Q: What does DFT-PBEsol give for Rb2ZrF6 (rubidium hexafluorozirconate) (space group P-3m1)?
A: The unit-cell edge length a is 6.118 angstrom and the lattice constant c is 4.794 angstrom.
Experiment gives it a = 6.16, c = 4.82 Å (diffraction).